According to LDA, trigonal ZrSn3S3Se5 in P3m1, #156 has a volume of 23.2 Å³/atom.
At the MACE-MPA-0 (machine-learned potential) level, hexagonal KGeAsCl2 in P-6m2, #187 (under 1.5 GPa) shows a volume of 28.7 Å³/atom.
At the GGA-PBE level, monoclinic ordered Cd0.25Zn0.75O in Cm, #8 (in the MgZn3O4 lattice) shows a theoretical band gap of 0.41 eV. As measured, Cd0.25Zn0.75O (alloy, P63mc) has a band gap of 2.46 eV (film, near-band-edge luminescence).
According to LDA, tetragonal ZrSe2 in I41/amd, #141 (remark: doubtful: it includes the strain energy of another functional's geometry) has an energy relative to the P21/c structure of 89.44 meV/atom.
At the LDA level, Sn2S2SeTe in P3m1 (-1.5% uniaxial strain along [0001], other dimensions held) shows a density of states within about 0.4 eV of the Fermi level of 0.272 states/eV per atom.
At the SevenNet-0+D3(BJ) (machine-learned potential) level, monoclinic Sb2S3 in C2/m, #12 (-4.5% [100] uniaxial strain, lateral dimensions fixed) shows an energy relative to the unstrained cell of 9.478 meV/atom and a uniaxial stress, positive in tension of -3.125 GPa.
According to GFN1-xTB (tight binding), monoclinic SnSi3C2Ge2 in Cm, #8 has a density of states within about 0.2 eV of the Fermi level of 0.245 states/eV per atom.
According to r2SCAN+D3(BJ)-ATM+SOC, a 2D form of WMoS2Se2 (remark: doubtful) has an electron affinity of 3.82 eV.
At the GGA-PBE level, L12 TiAl3 shows a density of states within about 0.2 eV of the Fermi level of 0.580 states/eV per atom and a mean Fermi velocity of 5.123 10⁵ m/s.
At the GLLB-SC level, monoclinic InGaAl2O6 in Cm, #8 (under biaxial strain of +1% in the (001) plane) (remark: doubtful) shows a hole mass (harmonic mean over directions) of 1.301 m_e.
At the GW (G0W0@PBE) level, KO3Br in R3m shows a theoretical band gap of 6.70 eV.
At the HSE06@PBE level, a 2D form of GaS (strained -1.5% along both in-plane axes) shows an ionization potential of 6.88 eV.
According to GGA-PBEsol, hexagonal Ba3N in P63/mcm, #193 has a volume of 42.4 Å³/atom.
At the GGA-PBE level, tetragonal CuPt in P4/mmm, #123 shows a volume of 13.8 Å³/atom.
According to r²SCAN, Si4GeSn3 in P2 (-3% biaxial strain in the (001) plane) has a volume of 24.6 Å³/atom.
According to LAK, CdHgZnSe3 in Imm2 (-2.25% uniaxial strain along [100]) has a theoretical band gap of 0.86 eV.
According to r²SCAN, zinc-blende AlAs in F-43m (-2% biaxial strain in the (001) plane) has a density of 3.783 g/cm³, a mean distance to the nearest neighbour of 2.441 Å, a shortest distance from Al to its first shell of neighbours of 2.441 Å, a longest distance from Al to its first shell of neighbours of 2.441 Å and a strain normal to the (001) plane of 1.865 %. When unstrained AlAs (zincblende, F-43m) is measured, the density is 3.76 g/cm³ (calculated from lattice parameter).
At the r²SCAN level, orthorhombic ordered Sn0.5Si0.5O2 in Pmmm, #47 (under 20 GPa) shows a longest distance from Si to its first shell of neighbours of 1.922 Å and a change in volume of -6.697 %.
At the GGA-PBE level, rhombohedral BaTiO3 (+0.8% axial strain in the [0001] direction) (remark: doubtful) shows a hole mass (harmonic mean over directions) of 1.796 m_e.
According to GGA-PBE, rhombohedral CuFeHf2O6 in R3, #146 has a magnetic moment of 0.50 μB/atom.
According to GW (G0W0@PBE), trigonal CaBe2As2 in P-3m1, #164 has a theoretical smallest direct gap of 2.403 eV.
According to GFN1-xTB (tight binding), cubic TiS2 in Fd-3m has a volume of 18.8 Å³/atom. As measured, TiS2 (C2/m) has a volume of 39.12 Å³/atom (diffraction).
According to GGA-PBE, rhombohedral ordered Cd0.5Zn0.5Se in R3m, #160 has a formation energy of -0.65 eV/atom.
At the GGA-PBE level, rhombohedral Al in R-3c, #167 shows a theoretical band gap of 0.00 eV. Experimentally, Al (Fm-3m) has a band gap of 0 eV (a metal, no gap).